crystal & space group & theory & volume [Å³/atom] & experiment \\
\hline
rhombohedral Au2CuSn3 & R-3c & PET-MAD-S 1.6 (machine-learned potential) & 21.6 & - \\
wurtzite zinc(II) sulfide & P6_3mc & DFT-LDA & 19.0 & volume 19.81 Å³/atom (diffraction) \\